We ran PBE+D3(BJ) on orthorhombic magnesium germanium nitride and found that its volume is 12 Å³ per atom.
We ran LAK on Hf3SiO8 (Immm) (-2.25% biaxial strain in the (100) plane) and found that its volume is 11 Å³ per atom.
When SnWSe$_4$ (P$\bar{6}$m2, No. 187) (+1.2% biaxial strain in the (0001) plane) is calculated with rev-vdW-DF2, the unit cell dimension a is 3.550 Å, the length of lattice vector c is 12.82 Å, the calculated density is 7.338 g/cm^3, the average distance from each atom to its closest neighbor is 2.664 Å, the min. Se–1NN distance is 2.602 Å and the maximum first-shell bond length around selenium is 2.725 Å.
When bismuth (Bi) (C2/m, No. 12) is calculated with DFT (PBEsol), the volume is 32 Å³ per atom. As measured, Bi (R-3m) has a volume of 35.07 Å³/atom (78 K, diffraction).
When ordered W$_{0.5}$Mo$_{0.5}$O$_3$ (Pmc2$_1$, No. 26) (+0.5% uniaxial strain along [010]) is calculated with rVV10, the total energy per atom referenced to zero strain is 0.174 meV atom⁻¹ and the uniaxial stress (tension positive) is 0.870 GPa.
When In$_2$B$_3$P$_5$ (Imm2, No. 44) is calculated with PBE+D3, the volume is 16 Å³ per atom.
When HfTi3Si4 (Pm) is calculated with DFT (PBEsol), the density of states N(E) averaged over approximately E$_F$ ± 0.2 eV is 0.293 states/eV per atom.
We ran PET-OMAD-S (machine-learned potential) on TlCsF$_3$ (Fm$\bar{3}$m, No. 225) (-0.8% biaxial strain in the (110) plane) and found that its volume is 21 Å³ per atom.
We ran CHGNet 0.3.0 (machine-learned potential) on a freestanding sheet of ZnMgSn$_6$O$_8$ (+1% biaxial strain in its plane) and found that its total energy per atom referenced to zero strain is 1.009 meV atom⁻¹ and its mean normal membrane stress (tension positive) is 0.426 N/m.
When SnCdAu$_3$ (P3m1, No. 156) (+1.2% shear strain between [11-20] and [0001]) is calculated with DFT (PBEsol), the average distance from each atom to its closest neighbor is 2.771 Å and the maximum first-shell bond length around tin is 3.323 Å.
We ran rigid-ion Morse (force field) on ordered Ge$_{0.5}$Si$_{0.5}$O$_2$ (Immm, No. 71) and found that its volume is 9 Å³ per atom.
When NbBiRb$_2$O$_6$ (Fm$\bar{3}$m, No. 225) is calculated with DFT-LDA (remark: doubtful: the gap is so narrow that the bands may be crossed or inverted), the calculated electronic band gap is 0.1 eV.
When Si$_{11}$C (Pm, No. 6) (+1% biaxial strain in the (001) plane) is calculated with DFT (PBEsol), the calculated electronic band gap is 0.0 eV.
When Al$_6$Mg$_4$O$_{12}$S (I$\bar{4}$3m, No. 217) (on the lattice of Cd4Al6O12S) is calculated with PW91, the electron band mass is 0.38 m_0.
We ran DFT (PBE) on MgZnO2 (P4/mmm) and found that its calculated density is 5.101 g/cm^3 and its average distance from each atom to its closest neighbor is 2.144 Å.
We ran PBE0 on Sn$_3$MgO$_4$ (P4mm, No. 99) and found that its calculated lowest direct bandgap is 2.996 eV.
When ZnHgCdS$_3$ (P3m1, No. 156) (-2% biaxial strain in the (0001) plane) is calculated with DFT (PBE), the unit cell dimension a is 4.007 Å, the length of lattice vector c is 10.24 Å, the calculated density is 5.534 g/cm^3, the average distance from each atom to its closest neighbor is 2.450 Å, the min. Zn–1NN distance is 2.340 Å and the maximum first-shell bond length around zinc is 2.422 Å.
When Mg2PI (P3m1) is calculated with DFT (PBEsol), the electron band mass is 0.19 m_0.
When ordered WS$_{1.5}$Se$_{0.5}$ (P3m1, No. 156) (+1% uniaxial strain along [11-20]) is calculated with PBE+D3(BJ), the harmonic mean of the directional hole effective masses is 0.662 m_0, the total energy per atom referenced to zero strain is 1.194 meV atom⁻¹ and the uniaxial stress (tension positive) is 2.199 GPa.
We ran PBEsol+SOC on ordered Sn$_{0.3}$Ge$_{0.3}$Si$_{0.4}$ (Imm2, No. 44) and found that its volume is 25 Å³ per atom.
When ZrSi$_3$O$_8$ (Fmm2, No. 42) (-1.5% biaxial strain in the (100) plane) is calculated with r2SCAN meta-GGA, the electron band mass is 0.69 m_0.
We ran MACE-MPA-0 (machine-learned potential) on MoSn3S8 (R-3m) (-1.2% biaxial strain in the (11-20) plane) and found that its total energy per atom referenced to zero strain is 1.649 meV atom⁻¹ and its average in-plane stress (σ$_{xx}$ + σ$_{yy}$)/2 (tensile > 0) is -0.975 GPa.
We ran DFT (PBE) on spinel cobalt orthotitanate (Fd$\bar{3}$m, No. 227) and found that its density of states N(E) averaged over approximately E$_F$ ± 0.4 eV is 0.659 states/eV per atom, its degree of spin polarisation around E$_F$ is -93.31 % and its largest single-site spin moment (m$_{max}$) is 2.567 μB. In the lab, Co2TiO4 (alloy, Fd-3m) shows an ordered moment of 2.11 μB (for Co, 1.6 K, neutron powder diffraction).
When Al$_2$Zr$_5$C$_3$ (R$\bar{3}$m, No. 166) is calculated with PET-MAD-S 1.6 (machine-learned potential), the formation energy per atom is -0.8 eV atom⁻¹.
We ran DFT (PBE) on Cu$_2$Pt (P$\bar{3}$m1, No. 164) (on the lattice of PtNi2) and found that its average distance from each atom to its closest neighbor is 2.537 Å and its ⟨d$_{NN}$⟩ (Cu site, 12-fold coordination) is 2.614 Å.
When Sc4CdPb (P-6m2) is calculated with DFT (PBEsol), the volume is 22 Å³ per atom.
When a freestanding sheet of TiMoSe$_4$ is calculated with r2SCAN meta-GGA, the E$_{vac}$ − E$_F$ is 5.1 eV.
We ran PET-OMAD-S+D3(BJ) (machine-learned potential) on Ga2PAs (P-4m2) (on the lattice of In2PAs) and found that its VRH shear modulus G is 33.95 GPa, its Young's modulus E in the Hill approximation is 68.98 GPa, its second-order elastic constant C$_{11}$ is 71.71 GPa, its second-order elastic constant C$_{12}$ is -4.83 GPa, its second-order elastic constant C$_{13}$ is 4.73 GPa and its second-order elastic constant C$_{33}$ is 61.06 GPa.
We ran DFT (PBE) on BaNa$_4$S$_2$Br$_2$ (P4/mmm, No. 123) and found that its formation energy per atom is -1.4 eV atom⁻¹.
When AgLa$_4$LiO$_8$ (Cmmm, No. 65) is calculated with DFT-LDA, the electron band mass is 2.75 m_0.
When Mn$_2$ZnTe$_4$ (Fd$\bar{3}$m, No. 227) (+0.75% biaxial strain in the (111) plane) is calculated with CHGNet 0.3.0 (machine-learned potential), the volume is 28 Å³ per atom.
When a freestanding sheet of chromium(III) chloride (CrCl$_3$) (+3% biaxial strain in its plane) is calculated with DFT (PBEsol), the average distance from each atom to its closest neighbor is 2.342 Å, the thickness between the outermost atoms is 2.597 Å, the min. Cl–1NN distance is 2.342 Å and the maximum first-shell bond length around chlorine is 2.342 Å.